{"formula": "ZrSeS", "case": "sheet", "xc": "HSEsol", "calculated energy gap [eV]": 1.28}
{"formula": "C", "sg": "Fmmm", "case": "sheet, 4 layers", "xc": "rVV10", "calculated energy gap [eV]": 0.00, "experiment": "C (graphene): band gap 0.5 eV (monolayer, film, epitaxial layer periodically bonded to SiC substrate, grown at 1360 C; not free-standing graphene, angle-resolved photoemission)"}
{"formula": "ScGaN2", "sg": "P3m1", "case": "(11-20) surface plane, film 10.2 angstroms in thickness", "xc": "vdW-DF-C09", "calculated energy gap [eV]": 1.88}
{"formula": "wurtzite AlP", "sg": "P63mc", "case": "(10-10) surface, 10.0 Å film", "xc": "PBEsol", "calculated energy gap [eV]": 1.75, "experiment": "bulk AlP (F-43m): band gap 2.45 eV (300 K, indirect absorption edge)"}
{"formula": "C16 Zr2Ni", "sg": "I4/mcm", "case": "(101) surface plane, film 10.0 angstroms in thickness", "xc": "LDA", "calculated energy gap [eV]": 0.00, "experiment": "bulk Zr2Ni (I4/mcm): band gap 0 eV (a metal, no gap)"}
{"formula": "Li3PSe4", "sg": "I-42m", "xc": "RPBE+D3", "calculated energy gap [eV]": 1.97}
{"formula": "GaP", "xc": "HSE06@PBE", "calculated energy gap [eV]": 2.22, "experiment": "band gap 2.24 eV (p-type)"}
{"formula": "NaInO2", "sg": "R-3m", "xc": "HSE03", "calculated energy gap [eV]": 3.30, "experiment": "band gap 3.9 eV (powder)"}
{"formula": "Cs4CdAsP", "sg": "R3m", "case": "(11-20) surface plane, film 9.3 angstroms in thickness", "xc": "r²SCAN", "calculated energy gap [eV]": 0.63}
{"formula": "GaAlN2", "sg": "P3m1", "case": "(11-20) surface, 7.9 Å film", "xc": "RPBE", "calculated energy gap [eV]": 2.11}
{"formula": "cubic Mo4GaS8", "case": "(001) surface plane, film 4.8 angstroms in thickness", "xc": "PBEsol", "calculated energy gap [eV]": 0.00}
{"formula": "TiVGe2Si2", "sg": "F222", "case": "(110) surface, 4.2 Å film", "xc": "r²SCAN", "calculated energy gap [eV]": 0.00}
{"formula": "γ''-Ni3Nb", "sg": "I4/mmm", "case": "(100) surface plane, film 5.5 angstroms in thickness", "xc": "r²SCAN", "calculated energy gap [eV]": 0.00}
{"formula": "SnGeO4", "sg": "Cmmm", "case": "(010) surface plane, film 6.6 angstroms in thickness", "xc": "PBE0@PBE", "calculated energy gap [eV]": 3.60}
{"formula": "Li2GaPTe", "sg": "P4/mmm", "xc": "PBE", "calculated energy gap [eV]": 0.00}
{"formula": "Cd5Se3Te2", "sg": "Imm2", "case": "(100) surface plane, film 4.5 angstroms in thickness", "xc": "PBE", "calculated energy gap [eV]": 1.90, "experiment": "CdSe0.6Te0.4 (hexagonal, P63mc): band gap 1.55 eV (film, optical absorption)"}
{"formula": "NaLiH2", "sg": "P4/mmm", "xc": "GW (G0W0 from PBE)", "calculated energy gap [eV]": 5.77}
{"formula": "B1 RbF", "case": "(001) surface plane, film 5.7 angstroms in thickness", "xc": "HSE06", "calculated energy gap [eV]": 6.37, "experiment": "bulk RbF (NaCl structure, Fm-3m): band gap 10.3 eV"}
{"formula": "rutile-type SiO2", "case": "(100) surface plane, film 8.5 angstroms in thickness", "xc": "HSE06@PBE", "calculated energy gap [eV]": 6.51, "experiment": "bulk SiO2 (P42/mnm): optical gap 8.75 eV (single crystal, 290 K, optical absorption threshold)"}
{"formula": "theta-Al2O3", "sg": "C2/m", "case": "(100) surface, 17.4 Å film", "xc": "PBE", "calculated energy gap [eV]": 4.32, "experiment": "bulk Al2O3 (θ, C2/m): band gap 7.4 eV"}
{"formula": "CdCl2", "sg": "R-3m", "case": "2D slab, 2-layer-thick film", "xc": "HSE06@PBE", "calculated energy gap [eV]": 5.03, "experiment": "bulk CdCl2 (R-3m): band gap 6.4 eV (single crystal, near-normal-incidence reflectance)"}
{"formula": "CsCuCl2Br", "sg": "Cmcm", "xc": "r²SCAN", "calculated energy gap [eV]": 0.00}
{"formula": "Ga3AlP4", "sg": "Amm2", "xc": "PBE", "calculated energy gap [eV]": 1.59}
{"formula": "SnGeTe2", "sg": "Cm", "case": "(010) surface plane, film 8.6 angstroms in thickness", "xc": "PBEsol", "calculated energy gap [eV]": 0.45}